Computed values

[CHGNet 0.3.0 (machine-learned potential)] AlCoLa2O6 [No. 123]: bulk modulus = 144 GPa
[PET-OMat-S (machine-learned potential)] BN4ScY2 [No. 25]: lowest optical phonon at the zone centre (negative if imaginary) = -578.6 cm⁻¹
[MACE-MPA-0+D3(BJ) (machine-learned potential)] NbP [I41md]: volume = 15.1 Å³/atom
[PBE] ordered Hf0.5Zr0.5O2 [No. 115], [001] axis strained uniaxially by +2%: computed band gap = 4.31 eV
[PBE+D3(BJ)] ordered Bi2Se0.5Te2.5, ultrathin sheet: electron affinity = 4.48 eV
[SevenNet-0 (machine-learned potential)] Si4TiW [No. 38]: bulk modulus = 172 GPa
[r2SCAN] InF3 (indium fluoride) [No. 221], biaxial ε∥ = -1.2%, (001) plane: density = 4.095 g/cm³, mean distance to the nearest neighbour = 2.055 Å, shortest distance from In to its first shell of neighbours = 2.047 Å, longest distance from In to its first shell of neighbours = 2.077 Å, strain normal to the (001) plane = 0.255 % [lab value: unstrained InF3 (hexagonal, R-3c): density = 4.39 g/cm³ (298 K)]
[PBEsol] SnCd3Se2Te2 [C2/m]: volume = 25.4 Å³/atom
[MACE-MPA-0 (machine-learned potential)] HfSiO4 (hafnium silicate) [No. 14]: formation energy = -3.13 eV/atom [lab value: HfSiO4 (hafnon (zircon structure), I41/amd): formation enthalpy = -2050.6 kJ/mol (298 K, drop solution calorimetry)]
[MACE-MPA-0 (machine-learned potential)] ilmenite cadmium titanate [No. 148], biaxial ε∥ = +2%, (0001) plane: volume = 12.5 Å³/atom [lab value: unstrained CdTiO3 (R-3): volume = 11.85 Å³/atom (diffraction)]
[r2SCAN] Sr2SnS4 [Ama2], -1% uniaxial strain along [100]: longest distance from S to its first shell of neighbours = 2.426 Å, mean transverse strain = 0.340 %
[PBEsol] CoRuSi2 [No. 4]: magnetic moment = 0.19 μB/atom